Compound	Space group	Case	Functional	Remark	Result	expt.
Ba2 C1 N2 O1	R3̄m, rhombohedral	-	PBEsol	-	elastic tensor component C13 49.21 GPa; elastic tensor component C33 111.3 GPa; elastic tensor component C44 6.65 GPa; polycrystalline Poisson's ratio ν (Hill average) 0.407; polycrystalline longitudinal elastic wave velocity v_l 4.176 km s⁻¹; polycrystalline transverse sound velocity 1.655 km s⁻¹	-
ZnP₂ (zinc diphosphide)	I4₁22, tetragonal	-	r²SCAN	-	ρ_calc 3.804 g cm⁻³; average nearest-neighbor distance 2.276 Å; lattice parameter along the a axis 7.286 Å; cell length c 4.188 Å; Zn-site bond length averaged over the 4 nearest neighbours 2.449 Å	ZnP2 (phase not stated): density = 3.51 g/cm³
ordered Ge₀.₅Si₃.₅C	R3m, rhombohedral	-3% biaxial strain in the (0001) plane	PET-MAD-S 1.6 (machine-learned potential)	-	strain energy 18.86 meV atom⁻¹; average of the two in-plane principal stresses (tension taken as positive) -6.272 GPa	-
Ga2 Mg2 O5	R3m, rhombohedral	-	r²SCAN	doubtful	hole effective mass m_h* harmonically averaged over directions 2.950 m₀	-
TaNiCu4	F-43m	-	HSE06	-	electronic density of states near the Fermi level (within about 0.2 eV) 0.448 states/eV per atom; Hill-averaged shear modulus G_H 72.81 GPa; VRH Young's modulus 192.3 GPa; elastic tensor component C11 281.8 GPa; elastic tensor component C12 127.1 GPa; elastic tensor component C44 69.92 GPa	-
Al1 Sn2 Y1	I4/mmm, tetragonal	-	r²SCAN	-	electronic density of states near the Fermi level (within about 0.2 eV) 0.364 states/eV per atom; mean magnitude of the group velocity on the Fermi surface 8.361 10⁵ m/s; Drude plasma energy ħω_p averaged over directions 5.702 eV; in-plane Drude plasma frequency 6.068 eV; Drude ħω_p (c-axis component) 4.889 eV; ρ_0λ averaged over transport directions 14.40 10⁻¹⁶ Ω m²	-
Bi4 S1 Se2	R3̄m, rhombohedral	at 4.5 GPa	HSE06+D3(BJ)	-	frequency of the lowest Γ-point optical mode (negative values denote imaginary frequencies) 39.66 1/cm	-
La3 O1 Zr1	Pm3̄m, cubic	-	AM05	without LO-TO splitting	highest optical phonon frequency at Γ 318 1/cm	-
L10 manganese aluminum	-	-0.5% uniaxial strain along [100]	PBEsol	-	electronic density of states near the Fermi level (within about 0.2 eV) 0.537 states/eV per atom; mean magnitude of the group velocity on the Fermi surface 4.665 10⁵ m/s; spin polarization around the Fermi energy -38.17 %; maximum local spin moment 2.317 μ_B; strain energy 0.203 meV atom⁻¹; uniaxial tensile stress (negative in compression) -1.072 GPa	unstrained MnAl (τ, P4/mmm): ordered moment = 1.94 μB (for Mn)
TiMo2AlC2	P63/mmc	-	SevenNet-0 (machine-learned potential)	-	V/N 12 A^3/atom	-
C2 V2 W1	R3̄m, rhombohedral	-	LDA	-	electronic density of states near the Fermi level (within about 0.2 eV) 0.712 states/eV per atom	-
B2 Ni1 Y1	Amm2, orthorhombic	on the lattice of YNiC2	LAK	-	computed band gap 0.0 eV	-
H5 Rb2 Y1	I4mm, tetragonal	-	PBEsol	-	electron effective mass m* 1.67 m₀	-
Al3 B1 P3 Sb1	Amm2, orthorhombic	-	PBEsol	doubtful	static dielectric constant κ 12	-
Te1 Zr2	P6₃/mmc, hexagonal	on the lattice of Zr2Se	PET-OMat-S (machine-learned potential)	-	frequency of the lowest Γ-point optical mode (negative values denote imaginary frequencies) 74.82 1/cm	-
ordered ZrAuGa₀.₅Al₀.₅	P6̄m2, hexagonal	-	MACE-MPA-0 (machine-learned potential)	-	frequency of the lowest Γ-point optical mode (negative values denote imaginary frequencies) -74.46 1/cm	-
ordered In₀.₂Al₀.₈P₀.₄As₀.₆	R3m, rhombohedral	-	r²SCAN	-	computed E_g (direct) 1.732 eV	-
Zr2CoSi2	C2/m	+1.6% uniaxial strain along [010]	r²SCAN	-	longest Co–neighbour distance in the first coordination sphere 2.396 Å; mean strain normal to the load axis -0.483 %	-
Pb2Zn2Se3Te	R3m	-	r2SCAN+rVV10	-	V/N 31 A^3/atom	-
ordered SnS₀.₅Se₀.₂₅Te₀.₂₅	C2/m, monoclinic	-	PBEsol	-	ΔH_f -0.4 eV atom⁻¹	-
ordered Zr₀.₅Ti₀.₅SeTe	P3m1, trigonal	-0.5% uniaxial strain along [11-20]	OFR2	-	computed band gap 0.0 eV	-
BiNbO4	P2/c	on the lattice of InNbO4	GW (G0W0 from HSE06)	-	computed E_g (direct) 3.467 eV	BiNbO4 (P-1): optical gap = 3.36 eV (at an unstated temperature, by diffuse reflectance, on a polycrystal)
K2 S4 Sn1 Sr1	I4̄2m, tetragonal	-3% biaxial strain in the (001) plane	r²SCAN	-	relative change in the (001) interplanar spacing 0.891 %	-
ordered Cd₀.₂₅Zn₀.₅Hg₀.₂₅Se₀.₇₅Te₀.₂₅	Cm, monoclinic	-	PBEsol	-	ΔH_f -0.4 eV atom⁻¹	-